Simulation summary

NaAu$_2$ClBr$_2$ in No. 156 by DFT-r2SCAN => calculated band gap E$_g$ 0.3 eV
MgSiO3 in C2/m by revPBE+D3(BJ) => calculated band gap E$_g$ 4.6 eV; vs expt.: MgSiO3 (enstatite, Pbca): band gap 8.8 eV (300 K, normal-incidence specular reflectance)
Zn$_2$CdMgO$_4$ in No. 156, -1.5% biaxial strain in the (0001) plane, other dimensions held by DFT (LDA) => calculated band gap E$_g$ 0.3 eV
wurtzite Si$_{0.5}$Ge$_{0.5}$, at 4 GPa by GW (G0W0 from LDA) => calculated band gap E$_g$ 0.8 eV; vs expt.: Si0.5Ge0.5 (alloy, amorphous): optical gap 1.45 eV (film, hydrogenated a-Si,Ge:H, about 50 at.% Ge, glow discharge, Tauc plot)
ordered Mg$_{0.25}$Zn$_{0.75}$O in No. 156 by r2SCANh => calculated band gap E$_g$ 2.6 eV; vs expt.: Mg0.25Zn0.75O (alloy, P63mc): band gap 3.83 eV (film, optical absorption)
Sc$_2$Sb$_2$Se$_3$Te$_3$ in No. 8, at 4.5 GPa by HSE03 (remark: doubtful: the step to a band edge, which was taken from another method's bands, may not hold here) => calculated band gap E$_g$ 0.5 eV
ordered SnS$_{1.5}$Se$_{0.5}$ in No. 44, +2.4% uniaxial strain along [100] by DFT (LDA) => calculated band gap E$_g$ 0.7 eV
ordered Zn$_{0.5}$Hg$_{0.5}$Br$_2$, free-standing 2D crystal, +3.6% biaxial strain in its plane by HSE06@PBE => calculated band gap E$_g$ 3.2 eV